Calculated properties

formula, space group, case, functional, remark, result, experiment
MnNiS2, R3m, -, rev-vdW-DF2, not the ground state, density 4.370 g/cm³; mean distance to the nearest neighbour 2.200 Å; lattice constant a 3.652 Å; lattice constant c 17.54 Å; mean distance from the S site to its 4 nearest neighbours 2.221 Å, -
Sr2SnNbO6, P4/mmm, -, SevenNet-l3i5 (machine-learned potential), -, elastic constant C44 53.22 GPa, -
AlBN2, Cm, "+1.6% biaxial strain in the (100) plane, other dimensions held", PBEsol, -, "energy relative to the unstrained cell 9.872 meV/atom; mean in-plane stress, positive in tension 10.92 GPa", -
In3Ga4AlSe8, P3m1, "+2% uniaxial strain along [1-100], other dimensions held", HSE06@PBE, -, calculated band gap 1.10 eV, -
SrHfO3 (strontium hafnate), Pnma, -, PBE, doubtful: it includes the strain energy of another functional's geometry, energy relative to the Cmcm structure -4.07 meV/atom, -
Al4TeSeS2, P3m1, -, PBE+D3(BJ), -, energy of formation -0.64 eV/atom, -
SrTi2SnO6, P4/mmm, -, SevenNet-l3i5 (machine-learned potential), -, lowest optical phonon at the zone centre (negative if imaginary) -178.1 cm⁻¹, -
Sm2TiAlO6, P4/mmm, at 1.5 GPa, PBE, -, volume 11.3 Å³/atom, -
In3AlN4, R3m, -2% biaxial strain in the (10-10) plane, SevenNet-0 (machine-learned potential), -, "energy relative to the unstrained cell 8.991 meV/atom; mean in-plane stress, positive in tension -4.969 GPa", -
GaAl2As2Sb, P3m1, -, r2SCAN+D4, -, calculated band gap 0.44 eV, -
LaBiAl2O6, P4/nbm, -, SevenNet-l3i5 (machine-learned potential), -, volume 11.1 Å³/atom, -
Hf2Si, I4/mcm, -, PBEsol, -, volume 18.1 Å³/atom, -
SnGeBi2Te5, Cm, -, optB88-vdW, doubtful: it includes the strain energy of another functional's geometry, energy of formation -0.13 eV/atom, -
Li6CSe, P-6m2, at 12 GPa, PBEsol, -, volume 10.5 Å³/atom, -
CrNiAs2Se6, C2, at 2 GPa, rev-vdW-DF2, -, net moment 0.20 μB/atom, -
ZrTiInN, P-6m2, -2.25% biaxial strain in the (0001) plane, MACE-MPA-0 (machine-learned potential), -, "energy relative to the unstrained cell 12.40 meV/atom; mean in-plane stress, positive in tension -5.783 GPa", -
spinel zinc indate, -, -2.4% uniaxial strain along [001], HSE06@PBE, -, calculated smallest direct gap 2.654 eV, -
Sb2Se3 (antimony selenide), Pnma, +2% uniaxial strain along [010], PBE+D3(BJ), -, "hole mass (harmonic mean over directions) 0.394 m_e; energy relative to the unstrained cell 2.021 meV/atom; uniaxial stress, positive in tension 1.231 GPa", -
AuSbV2O7, C2, -1.5% biaxial strain in the (001) plane, PBEsol, -, calculated band gap 1.70 eV, -
B1 sodium iodide, -, -3% uniaxial strain along [111], PBEsol, -, volume 32.4 Å³/atom, unstrained NaI (Fm-3m): volume 33.90 Å³/atom (diffraction)
GeSn2N4, Pm, -, SevenNet-0 (machine-learned potential), -, volume 15.7 Å³/atom, -
LuTaO4 (lutetium tantalate), P21, -, SCAN, doubtful, hole mass (harmonic mean over directions) 2.983 m_e, -
Cu4OsN4, P-43m, -, PBEsol, -, energy of formation 0.57 eV/atom, -
ferroelectric cesium dihydrogen phosphate, -, -1.6% biaxial strain in the (001) plane, PBEsol, -, "energy relative to the unstrained cell 2.054 meV/atom; mean in-plane stress, positive in tension -1.197 GPa", -